Calculated properties

We ran r2SCAN on Al3MgB8 in Pmmm, no. 47 (remark: without LO-TO splitting) and found that its maximum zone-center phonon frequency (no LO-TO splitting) is 975 cm-1. When ZnMgO2 in R-3m, no. 166 is calculated with GW (G₀W₀@PBE), the computed E_g^dir is 4.582 eV. Experimentally, ZnMgO2 (alloy, P63mc) has a band gap of 4.5 eV (film). We ran PBEsol on TiZrN2 in P4/mmm, no. 123 and found that its density of states within about 0.2 eV of the Fermi energy is 0.405 states/eV per atom and its mean Fermi speed is 7.491 10⁵ m/s. When SnTiSr2O6 in I4/m, no. 87 is calculated with PBEsol (remark: doubtful), the directionally averaged hole effective mass (harmonic mean) is 1.732 mₑ. When a nanosheet of HfSe2 (isotropic in-plane strain of -0.8%) is calculated with LDA, the VBM depth below vacuum is 5.5 eV. We ran PBE+D3(BJ) on Al3In2As5 in C2, no. 5 and found that its directionally averaged hole effective mass (harmonic mean) is 0.163 mₑ. We ran LDA on PbMgSe2 in R3m, no. 160 (remark: doubtful) and found that its directionally averaged hole effective mass (harmonic mean) is 0.567 mₑ. When Li4CaN2 in I41/amd (on the lattice of Li4SrN2) is calculated with r2SCAN, the computed bandgap is 1.5 eV.